DFT results

r2SCAN0 run on TiSiO4 (titanium orthosilicate) in P2, No. 3 finished: computed band gap = 6.86 eV
DFT-r2SCAN run on Mg2TlGa in F-43m, No. 216 finished: formation energy from the elements = 0.11 eV atom⁻¹
DFT-PBEsol run on body-centered tetragonal indium metal finished: volume per atom = 25.7 Å^3/atom [experiment: volume 26.02 Å³/atom (diffraction)]
PET-OMat-S (machine-learned potential) run on In3SbP2 in I-4m2, No. 119 (remark: without LO-TO splitting) finished: highest Γ-point phonon frequency = 282 cm-1 [experiment: In3SbP2 (alloy, F-43m): highest zone-centre phonon 295 cm⁻¹ (film, room-temperature Raman scattering)]
DFT (LDA) run on simple cubic elemental tin (remark: doubtful) finished: D(E) averaged from about 0.2 eV below to about 0.2 eV above EF = 0.552 states/eV per atom
PBE0@PBE run on orthorhombic zinc silicon nitride, +1% isotropic strain within the (001) plane finished: computed band gap = 5.41 eV
DFT-PBEsol run on CaBi3 in Pm-3m, No. 221, cell parameters taken from BaBi3 finished: computed band gap = 0.00 eV [experiment: unstrained CaBi3 (Pm-3m): band gap 0 eV (a metal, no gap)]
DFT-PBE run on CsCl-type CoFe finished: largest single-site spin moment (m_max) = 2.780 Bohr magnetons, isotropic Poisson ratio (VRH) = 0.292, aggregate compressional wave velocity VP = 6.128 km s⁻¹, transverse acoustic velocity vT in polycrystalline form = 3.319 km s⁻¹, elastic Debye temperature θD = 488.9 K [experiment: ordered moment 3.05 μB (ordered CsCl type, for Fe, approximate)]
WC run on Sc2TaNbO8 in P1 (remark: doubtful: it includes the strain energy of another functional's geometry) finished: relative energy vs. the P2 ordering with 75% heteroatomic pairs = 34.81 meV/atom
DFT-PBE run on YAlN2 in Cm, No. 8, Pm-ordered, unlike-pair fraction 50% finished: crystal density = 4.142 g/cc, average nearest-neighbor distance = 2.002 Å
DFT-PBEsol run on HfZrO4 in Pc finished: a-axis lattice constant = 5.056 Å, lattice parameter b = 5.034 Å, unit-cell edge length c = 5.242 Å, crystal density = 8.307 g/cc, average nearest-neighbor distance = 2.062 Å, lattice parameter β (conventional cell) = 90.15 degrees
WC run on GaAlSb2 in P3m1, No. 156 finished: polycrystalline shear modulus in the Voigt-Reuss-Hill approximation = 29.17 GPa, modulus of elasticity (Hill average) = 73.90 GPa, single-crystal elastic constant C11 = 95.58 GPa, single-crystal elastic constant C12 = 35.38 GPa, single-crystal elastic constant C13 = 25.41 GPa, single-crystal elastic constant C33 = 111.4 GPa
DFT-PBE run on HfNb2MoN4 in Cm, No. 8 finished: minimum first-shell distance around Mo = 2.162 Å, longest Mo–neighbour distance in the first coordination sphere = 2.186 Å
DFT-r2SCAN run on Au in Im-3m (remark: doubtful: it includes the strain energy of another functional's geometry) finished: structural energy difference ΔE relative to the fcc phase = 25.03 meV/atom
r2SCAN+rVV10 run on TiRu3O8 in C2/m, No. 12 (remark: doubtful: it includes the strain energy of another functional's geometry) finished: formation energy from the elements = -1.75 eV atom⁻¹
DFT (LDA) run on Zn4GeSi3As8 in P-4, No. 81 finished: harmonic average of the effective mass of holes over crystal directions = 0.133 m0